Computed values

formula, space group, case, functional, remark, calculated band gap [eV], measured
YLuO3, "P63/mmc, hexagonal", -, PBE0@PBE, -, 5.85, -
SiGe, "Pm, monoclinic", -0.8% uniaxial strain along [010], PW91, -, 0.29, "Si0.5Ge0.5 (alloy, amorphous): optical gap = 1.45 eV (film, hydrogenated a-Si,Ge:H, about 50 at.% Ge, glow discharge, Tauc plot)"
4H-ZnS, P63mc, -, PBEsol, -, 2.12, band gap = 3.85 eV (4H)
α-cesium chloride, "Pm-3m, cubic", -, WC, -, 5.24, band gap = 8.3 eV
Na3Cl2I, P-3m1, +1.6% biaxial strain in the (0001) plane, GW (G₀W₀@LDA), -, 5.12, -
tetragonal cesium superoxide, -, -1% biaxial strain in the (001) plane, LDA, -, 0.00, -
InGaO3, P63/mmc, on the lattice of LuGaO3, PBE0@PBE, -, 3.24, "unstrained InGaO3 (β-Ga2O3 type, C2/m): band gap = 3.3 eV (approximate)"
MoSeTe, "P63mc, hexagonal", -, GW (G₀W₀@LDA), doubtful, 0.86, -
zinc-blende CdTe, F-43m, at 4 GPa, HSE06@PBE, -, 1.72, "CdTe (cubic, F-43m) at ambient pressure: band gap = 1.45 eV"
Cu2AlGaS4, P-3m1, -, PBEsol0, -, 2.34, -
B4 magnesium selenide, -, -, HSE06@PBE, -, 3.58, "MgSe (zincblende, F-43m): band gap = 4.0 eV"
NaFeO2 (sodium ferrite), "C2/m, monoclinic", "+2% uniaxial strain along [001], other dimensions held", PBEsol, -, 0.00, -
Mg2GeSnO6, "Cc, monoclinic", "+1.5% biaxial strain in the (100) plane, other dimensions held", HSE06, -, 3.79, -
Ge3Si3N8, "R3, rhombohedral", -1.6% biaxial strain in the (0001) plane, PBEsol, -, 3.31, -
Ga4AlN5, "R3m, rhombohedral", -, optB88-vdW, -, 1.79, "Al0.2Ga0.8N (alloy, P63mc): band gap = 3.81 eV (film, photoluminescence peak)"
Y3AlO6, R3, -, PBE, -, 4.59, -
Mo3ReS8, "Imm2, orthorhombic", -1% biaxial strain in the (001) plane, GFN1-xTB (tight binding), doubtful: it relaxed to a cell whose proportions differ from the given one's by over 8%, 0.00, -
InCu7O4, "C2/m, monoclinic", +0.5% uniaxial strain along [001], HSE06+D4, -, 1.33, -
SnWO5, "Pm, monoclinic", +4.5% shear strain between [001] and [010], HSE06@PBE, "doubtful: the cells may differ in a second way, such as a distortion that only some of them made, so their differences needn't come from the stated change", 2.43, -
Cr3B4, "Immm, orthorhombic", -, r2SCAN+rVV10, -, 0.00, "band gap = 0 eV (metallic, no gap)"
In2GaAl3N6, "Cm, monoclinic", -0.75% biaxial strain in the (001) plane, HSE06@PBE, -, 2.57, -
BaZnAsI, "Pmm2, orthorhombic", -, PBE+D3(BJ), doubtful: the gap is so narrow that the bands may be crossed or inverted, 0.12, -
Fe2PtNi, "Pmmm, orthorhombic", on the lattice of Fe2PtPd, PW91, -, 0.00, -
GeZr2SiO8, "Cmm2, orthorhombic", on the lattice of HfZr2SiO8, PBE, -, 2.08, -
Sc5GaN6, C2/m, -, HSE06, -, 1.26, -
InGa3Se3S, "P3m1, trigonal", at 4.5 GPa, HSE06@PBE, -, 1.38, -
SrPbSn2O6, "Pmn21, orthorhombic", -, HSE06, -, 2.29, -
Mg2CrMoO8, "I-4m2, tetragonal", -, r2SCAN, doubtful, 2.63, -
B2 ruthenium aluminide, -, +0.8% uniaxial strain along [001], r2SCAN+rVV10, -, 0.00, "unstrained RuAl (Pm-3m): band gap = 0 eV (metallic, no gap)"
Mg2Zn3O5, "R-3m, rhombohedral", +1% uniaxial strain along [11-20], PBE, -, 1.60, "Zn0.6Mg0.4O (alloy, wurtzite, P63mc): optical gap = 4.35 eV (film, 298 K, direct-gap plot, excitonic edge, barrier layer, optical transmittance)"
PbSnO3, Pm-3m, at 20 GPa, PBE, -, 2.44, "PbSnO3 (Fd-3m) at ambient pressure: band gap = 2.8 eV (powder, UV-vis diffuse reflectance)"
HfWN2, "P3m1, trigonal", -, LAK, -, 0.00, -